| crystal | symmetry | case | method | remark | result | experiment |
|---|---|---|---|---|---|---|
| ZrTiSSe3 | Cm | - | rVV10 | - | energy of formation -1.27 eV per atom | - |
| CaF2-type platinum dialuminide | - | - | MACE-MPA-0 (machine-learned potential) | - | shear modulus (Hill average) 36.96 GPa; Young's modulus (Hill average) 100.3 GPa; elastic constant C11 152.6 GPa; elastic constant C12 99.71 GPa; elastic constant C44 46.23 GPa; Poisson's ratio (Hill average) 0.357 | - |
| Mn2CoNiSi2 | Pmc2_1, #26 | SL with (m, n) = (1, 1) | HSE06 hybrid DFT | doubtful: it includes the strain energy of another functional's geometry | energy of formation -0.32 eV per atom | - |
| LiYbAg2SbP | P3m1, #156 | SL with (m, n) = (1, 1) | DFT (PBEsol) | - | volume 19.0 Å³ per atom | - |
| Zr2WSi2 | P4/mbm, #127 | - | DFT (PBEsol) | - | volume 16.7 Å³ per atom | - |
| Sb2S2Te | - | atomically thin sheet, double layer, interlayer rotation 180°, S–S eclipsed across the interface | r2SCAN+D3(BJ) | - | binding energy of the two layers 0.170 J/m² | - |
| KAlSb | C2/m, #12 | - | HSE06 hybrid DFT | - | calculated band gap 0.90 eV | - |
| MoRh2Al3 | P4/mmm, #123 | - | r2SCAN meta-GGA | - | lattice constant a 2.952 Å; lattice constant c 9.525 Å; density 7.655 g/cm³; mean distance to the nearest neighbour 2.594 Å; mean distance from Rh to its 8 nearest neighbours 2.569 Å | - |
| RhCo4 | C2/m, #12 | - | PBEsol+DMFT | - | calculated band gap 0.00 eV | - |
| K2CAs2 | C2/m | - | DFT-LDA | doubtful: it includes the strain energy of another functional's geometry | energy of formation 0.11 eV per atom | - |
| TaMoVCrC2 | Pm, #6 | SL with (m, n) = (2, 2) | PET-OMat-S (machine-learned potential) | - | volume 11.9 Å³ per atom | - |
| MgAuB4 | P6/mmm, #191 | SL with (m, n) = (1, 1) | DFT (PBEsol) | - | volume 9.8 Å³ per atom | - |
| Cu2AlGaO4 | P-3m1, #164 | SL with (m, n) = (1, 1) | DFT (PBEsol) | - | energy of formation -1.74 eV per atom | - |
| YGa2 | C2/m, #12 | - | DFT (PBEsol) | - | volume 20.6 Å³ per atom | YGa2 (P6/mmm): volume 21.05 Å³/atom (diffraction) |
| Sr2Pt4SnGeSi2 | P-4m2, #115 | SL with (m, n) = (1, 1) | DFT (PBEsol) | doubtful: the cells may differ in a second way, such as a distortion that only some of them made, so their differences needn't come from the stated change | density of states within about 0.4 eV of the Fermi level 0.459 states/eV per atom | - |
| Y2SnGe | Amm2 | 3 + 3 superlattice | HSE06 hybrid DFT | - | density of states within about 0.4 eV of the Fermi level 0.421 states/eV per atom | - |
| CsRbBr2Cl4 | R-3m, #166 | SL with (m, n) = (1, 1) | SevenNet-l3i5 (machine-learned potential) | - | energy of formation -1.13 eV per atom | - |
| vanadium diselenide (VSe2) | P-3m1, #164 | - | rev-vdW-DF2 | - | net moment 0.15 μB per atom | - |
| TaNbIr6 | P-3m1, #164 | SL with (m, n) = (2, 2) | HSE06 hybrid DFT | - | calculated band gap 0.00 eV | - |
| Fe3AlSi2 | P4/mmm | - | MS2 | - | density of states within about 0.4 eV of the Fermi level 0.514 states/eV per atom | - |
| AgCu | Cmmm | - | PBEsol+SOC | - | density of states within about 0.4 eV of the Fermi level 0.286 states/eV per atom | - |
| B4SbAsP2 | Pm, #6 | SL with (m, n) = (1, 1) | HSE06 hybrid DFT | - | mean distance from As to its 4 nearest neighbours 2.096 Å; mean distance from Sb to its 4 nearest neighbours 2.196 Å | - |
| Al2AsP | P-6m2, #187 | SL with (m, n) = (3, 3) | DFT (PBEsol) | - | volume 16.9 Å³ per atom | - |
| ScInO3 | R3c | - | r2SCAN meta-GGA | - | mean electron mass 0.40 electron masses | - |
| GaAlSeS | - | atomically thin sheet, parallel bilayer, Se-on-S stacking | HSE06+D3 | - | calculated smallest direct gap 2.941 eV; binding energy of the two layers 0.138 J/m² | - |
| Pb2Bi2S5 | - | atomically thin sheet, double layer, interlayer rotation 180°, S–S eclipsed across the interface | sX-LDA | - | calculated band gap 1.09 eV | - |
| Sc2Ir4SnGe | P4/mmm | 1 + 1 superlattice | BEEF-vdW | - | density of states within about 0.4 eV of the Fermi level 0.257 states/eV per atom | - |
| CrHfTaC3 | Imm2, #44 | - | PBEsol+DMFT | - | largest lasting moment of a d shell in the paramagnet 1.678 μB; largest instantaneous moment of a d shell 2.421 μB | - |
| RbBaP | F-43m, #216 | - | TASK | - | mean electron mass 1.09 electron masses | - |
| MgAu2Al | P63/mmc | - | DFT (PBEsol) | - | density of states within about 0.4 eV of the Fermi level 0.219 states/eV per atom | - |
| LaCN2Cl | P2_1/m, #11 | - | PBE0@PBE | - | calculated band gap 6.17 eV | - |
| MgCdSe2 | C2/m, #12 | - | r2SCAN meta-GGA | - | lattice constant a 13.10 Å; lattice constant b 3.948 Å; lattice constant c 6.850 Å; density 5.609 g/cm³; mean distance to the nearest neighbour 2.776 Å; β of the conventional cell 100.0 ° | - |